DFT results

1. SrLi₂Se₂ [I4₁/amd]: DFT (PBEsol) V/N 24.7 Å3/atom
2. NiAg₆ [R-3m], lattice parameters set to PdAg₆ values: DFT (PBEsol) density of states within about 0.2 eV of the Fermi energy 0.394 states/eV per atom
3. Ti₅Ta [P-62m], under uniaxial strain of -1.2% in the [0001] direction: HSE12s calculated band gap 0.00 eV
4. famatinite Cu3SbS4 [I-42m]: PET-MAD-S 1.6 (machine-learned potential) V/N 19.4 Å3/atom [experiment: volume = 19.55 Å³/atom (diffraction)]